Simulation summary

- Au3Sn (space group P-6m2), at 7.5 GPa: LAK DOS within ~0.2 eV of E_F 0.286 states/eV per atom, mean magnitude of the group velocity on the Fermi surface 12.15 10⁵ m/s
- RuRhAl2 (space group P2/m): DFT-r2SCAN DOS within ~0.4 eV of E_F 0.324 states/eV per atom
- CuPbS2 (space group P4/mmm), with the lattice vectors of PbCuSe2: DFT-PBEsol DOS within ~0.2 eV of E_F 0.672 states/eV per atom, mean magnitude of the group velocity on the Fermi surface 4.446 10⁵ m/s
- BiMnSbS4, 2D sheet: DFT-PBEsol average nearest-neighbor distance 2.625 Å, thickness excluding van der Waals radii 9.428 Å, cell parameter a 3.838 Å, average distance from the S site to the atoms in its nearest-neighbour shell 2.675 Å
- Cu3Li (space group I4/mmm): DFT-PBE DOS within ~0.2 eV of E_F 0.310 states/eV per atom, mean magnitude of the group velocity on the Fermi surface 8.879 10⁵ m/s
- Ta2NbCN2 (space group P-6m2): DFT-PBEsol density ρ 12.63 g/cc, average nearest-neighbor distance 2.217 Å, cell parameter a 2.962 Å, length of lattice vector c 8.564 Å, mean bond length between the Ta site and its 6 nearest neighbours 2.235 Å
- Ga4Mo3Ti3 (space group Amm2): DFT-PBEsol average volume per atom 15.2 A^3/atom
- LaYSc2O6 (space group P4/mmm): HSEsol calculated energy gap 3.93 eV
- Rb2InCuCl6 (space group Fm-3m): DFT-PBEsol average volume per atom 25.0 A^3/atom
- Li2TaNbS6 (space group R3), +2% biaxial strain in the (0001) plane, other dimensions held: DFT-PBE electron band mass 0.60 m_0
- tin dioxide (SnO2) (space group P6222): PBE+D3(BJ) (remark: doubtful: it includes the strain energy of another functional's geometry) formation energy per atom -1.27 eV/atom; vs measured: SnO2 (P42/mnm): formation enthalpy = -577.6 kJ/mol (298 K)
- ordered ReS1.5Se0.5, 2D sheet, with the lattice vectors of W2S3Se: WC (remark: doubtful) E_vac − E_F 4.70 eV
- ordered AlAs0.5Sb0.5 (space group P3m1), +1% [0001] uniaxial strain: PET-OMat-S+D3(BJ) (machine-learned potential) strain energy 0.886 meV atom⁻¹, uniaxial stress (+ tensile, − compressive) 1.095 GPa
- PtSnTe4 (space group P2/m): DFT (LDA) DOS within ~0.2 eV of E_F 0.393 states/eV per atom
- Li3Pb (space group Fm-3m), on the lattice of Li3Ge: revPBE+D3(BJ) DOS within ~0.2 eV of E_F 0.233 states/eV per atom, mean magnitude of the group velocity on the Fermi surface 10.23 10⁵ m/s, G_Hill 35.60 GPa, Young's modulus E in the Hill approximation 91.77 GPa, C11 96.79 GPa, C12 60.30 GPa
- PtPd2Ni3Si3 (space group Amm2), +2.25% shear strain between [010] and [001]: RPBE DOS within ~0.2 eV of E_F 0.252 states/eV per atom
- ordered W0.5Mo0.5P1.5Sb0.5 (space group Cm): BLYP average volume per atom 17.8 A^3/atom
- ordered Hf0.5Zr0.25Ti0.25N (space group Cm), (001)-plane biaxial strain: -3%: PET-MAD-S 1.6 (machine-learned potential) strain energy 30.32 meV atom⁻¹, average of the two in-plane principal stresses (tension taken as positive) -15.11 GPa
- AlZnScO4 (space group R3m), (0001)-plane biaxial strain: -1%: MACE-MPA-0 (machine-learned potential) (remark: without LO-TO splitting) top zone-centre optical mode 661 cm⁻¹
- Pt6GeSi2 (space group P-62m), -3% uniaxial strain along [11-20]: DFT-PBEsol average transverse strain 1.486 %
- tantala (Ta2O5) (space group Pbam): DFT (LDA) harmonic average of the effective mass of holes over crystal directions 5.001 m_0
- cesium chloroplatinate (Cs2PtCl6) (space group Fm-3m): DFT-r2SCAN average volume per atom 30.7 A^3/atom; vs measured: volume = 29.41 Å³/atom (diffraction)
- Sn2CSi2 (space group R3m): DFT-PBEsol formation energy per atom 0.64 eV/atom
- CdPbRb2I6 (space group P4/mmm): DFT-PBEsol average volume per atom 44.8 A^3/atom
- PtZrS4 (space group P2/m), (100)-plane biaxial strain: -1%: HSE06@PBE calculated direct gap E_g,dir 1.603 eV
- Bi3Te2Se (space group P3m1), -1.5% [1-100] uniaxial strain: DFT (LDA) strain energy 1.244 meV atom⁻¹, uniaxial stress (+ tensile, − compressive) -0.861 GPa
- ordered Si0.5Sn0.5 (space group P-6m2): DFT-PBEsol average volume per atom 26.9 A^3/atom
- MgCd2Zn3O6 (space group P3m1), +2% biaxial strain in the (0001) plane: DFT-PBE electron band mass 0.13 m_0
- ZnPbSe2 (space group R-3m): SevenNet-l3i5 (machine-learned potential) formation energy per atom -0.46 eV/atom
- CsCl-type potassium iodide: DFT-PBEsol relative permittivity ε_r (electronic contribution, averaged over directions) 3.399, n_avg (long-wavelength limit, mean over directions) 1.844, n_e − n_o 0.000; vs measured: KI (Fm-3m): electronic permittivity = 2.7 (table mostly at 300 K), refractive index = 1.6201 (at 10020 nm, 298 K)
- ordered Sr0.5Ba0.5TiO3 (space group Amm2): DFT-r2SCAN average volume per atom 12.5 A^3/atom
- Cs2CuF6 (space group Fm-3m), -3% biaxial strain in the (001) plane: rSCAN calculated energy gap 0.19 eV